[PBE] α-zirconium (P6_3/mmc): electronic density of states near the Fermi level (within about 0.2 eV) = 1.028 states/eV per atom, average Fermi velocity = 3.258 10⁵ m/s, Hill shear modulus = 33.13 GPa, polycrystalline Young's modulus (Hill) = 88.92 GPa, elastic stiffness c11 = 140.6 GPa, elastic stiffness c12 = 67.84 GPa; vs lab value: shear modulus 36.4 GPa (single crystal, Hill average of measured single-crystal constants), Young's modulus 96 GPa (hcp), C11 143.4 GPa (single crystal, ultrasonic), C12 72.8 GPa (hcp, single crystal, 298 K)
[PBEsol] In (I4/mmm), +1% biaxial strain in the (110) plane: electronic density of states near the Fermi level (within about 0.2 eV) = 0.433 states/eV per atom, average Fermi velocity = 15.34 10⁵ m/s, polarization-averaged intraband plasma energy = 10.63 eV, mean ρ_0 × λ over crystal directions = 7.069 10⁻¹⁶ Ω m², mean in-plane stress (negative in compression) = -0.075 GPa; vs lab value: unstrained In (I4/mmm): plasma energy 10.9 eV (unrestricted Drude plus two-Lorentz fit)
[WC] TaTi2C3 (P-3m1), on the lattice of ZrTi2C3: electronic density of states near the Fermi level (within about 0.2 eV) = 0.271 states/eV per atom
[LDA] hexagonal vanadium diboride: electronic density of states near the Fermi level (within about 0.2 eV) = 0.394 states/eV per atom, average Fermi velocity = 5.019 10⁵ m/s
[LDA] Heusler NbRu2Al: electronic density of states near the Fermi level (within about 0.2 eV) = 0.090 states/eV per atom
[r²SCAN] hcp zinc metal (P6_3/mmc): electronic density of states near the Fermi level (within about 0.2 eV) = 0.178 states/eV per atom, polarization-averaged intraband plasma energy = 9.144 eV, Drude plasma frequency for light polarized in the basal plane = 8.613 eV, c-axis Drude plasma frequency = 10.12 eV, mean ρ_0 × λ over crystal directions = 9.537 10⁻¹⁶ Ω m², basal-plane resistivity scaling figure of merit (ρ_0λ) = 10.21 10⁻¹⁶ Ω m²; vs lab value: plasma energy 10.01 eV, plasma energy 10 eV
[PBEsol] NiCoSi2 (P4/mmm): electronic density of states near the Fermi level (within about 0.2 eV) = 0.543 states/eV per atom, average Fermi velocity = 3.831 10⁵ m/s, Hill shear modulus = 45.02 GPa, polycrystalline Young's modulus (Hill) = 126.3 GPa, elastic stiffness c11 = 245.7 GPa, elastic stiffness c12 = 208.1 GPa
[AM05] MoSiC2 (P-4m2): electronic density of states near the Fermi level (within about 0.2 eV) = 0.691 states/eV per atom, average Fermi velocity = 3.776 10⁵ m/s
[PBEsol] AgSb (P-6m2): electronic density of states near the Fermi level (within about 0.2 eV) = 0.395 states/eV per atom, average Fermi velocity = 11.64 10⁵ m/s, polarization-averaged intraband plasma energy = 8.390 eV, Drude plasma frequency for light polarized in the basal plane = 8.963 eV, c-axis Drude plasma frequency = 7.107 eV, mean ρ_0 × λ over crystal directions = 8.830 10⁻¹⁶ Ω m²
[PBEsol] rock-salt scandium monophosphide: electronic density of states near the Fermi level (within about 0.2 eV) = 0.131 states/eV per atom, Hill shear modulus = 67.26 GPa, polycrystalline Young's modulus (Hill) = 166.1 GPa, elastic stiffness c11 = 241.7 GPa, elastic stiffness c12 = 35.92 GPa, elastic stiffness c44 = 50.27 GPa
[PBE] NbVN2 (P-6m2): electronic density of states near the Fermi level (within about 0.2 eV) = 0.153 states/eV per atom, average Fermi velocity = 2.410 10⁵ m/s
[LDA] LaAuGe (P6_3mc), under an applied pressure of 1 GPa (remark: doubtful): electronic density of states near the Fermi level (within about 0.2 eV) = 0.285 states/eV per atom
[r²SCAN] B11 ZrAg (P4/nmm), at 6 GPa: electronic density of states near the Fermi level (within about 0.2 eV) = 0.515 states/eV per atom, average Fermi velocity = 5.297 10⁵ m/s, polarization-averaged intraband plasma energy = 4.693 eV, Drude plasma frequency for light polarized in the basal plane = 4.837 eV, c-axis Drude plasma frequency = 4.390 eV, mean ρ_0 × λ over crystal directions = 12.81 10⁻¹⁶ Ω m²
[LDA] Al4PN3 (R3m): electronic density of states near the Fermi level (within about 0.2 eV) = 0.109 states/eV per atom
[PBE+SOC] white tin (elemental tin), under an applied pressure of 1.5 GPa: electronic density of states near the Fermi level (within about 0.2 eV) = 0.446 states/eV per atom, average Fermi velocity = 12.91 10⁵ m/s
[RPBE] hcp elemental magnesium (P6_3/mmc), under an applied pressure of 8 GPa: electronic density of states near the Fermi level (within about 0.2 eV) = 0.356 states/eV per atom, average Fermi velocity = 9.716 10⁵ m/s, polarization-averaged intraband plasma energy = 7.455 eV, Drude plasma frequency for light polarized in the basal plane = 7.220 eV, c-axis Drude plasma frequency = 7.906 eV, mean ρ_0 × λ over crystal directions = 9.997 10⁻¹⁶ Ω m²